Simulation summary

We ran r2SCAN+rVV10 on TlMgCl3 (Pnma, no. 62) and found that its theoretical least direct gap is 4.75 eV. When BiO(IO3) (Pca21) is calculated with HSE06+D3, the theoretical least direct gap is 3.96 eV, the density is 7.65 g/cm³ and the energy above competing phases is -43 meV/atom. When Ra2TeSe (R-3m, no. 166) is calculated with HSE06, the theoretical least direct gap is 2.86 eV. When Ra3LaCoO6 (R-3c, no. 167) is calculated with r2SCAN, the theoretical least direct gap is 1.95 eV. When scheelite-type PbWO4 (I41/a) is calculated with HSE06, the theoretical least direct gap is 4.54 eV. As measured, it has a band gap of 3.9 eV (scheelite). We ran HSE06 on LiMgCl3 (P2_1/m, no. 11) and found that its theoretical least direct gap is 6.93 eV. When K2Zn2O3 (P2_1/c, no. 14) is calculated with HSE06, the theoretical least direct gap is 3.15 eV. When delafossite CuAlO2 (R-3m, no. 166) is calculated with HSE06, the theoretical least direct gap is 3.96 eV. We ran HSE06 on MoO3 (Ima2, no. 46) and found that its theoretical least direct gap is 3.22 eV. When MoO3 (orthorhombic alpha-MoO3, Pnma) is measured, the smallest direct gap is 3.2 eV (nanostructure, diffuse reflectance spectroscopy). When CsSb4O6Cl (P6/mmm, no. 191) is calculated with HSE06, the theoretical least direct gap is 3.93 eV. When Nd2MgTiO6 (R-3, no. 148) is calculated with HSE06 (remark: 4f levels left out), the theoretical least direct gap is 4.99 eV. We ran HSE06 on cubic ThO2 and found that its theoretical least direct gap is 6.23 eV, its density is 10.09 g/cm³ and its energy above competing phases is -356 meV/atom. Measurements on it find an optical gap of 6.0 eV (approximate value) and a density of 10 g/cm³ (face-centred cubic).